DFT results

- cubic KTaO3: SevenNet-l3i5+D3(BJ) (machine-learned potential) average volume per atom 13 A^3/atom; vs experiment: volume 12.69 Å³/atom (298 K, diffraction)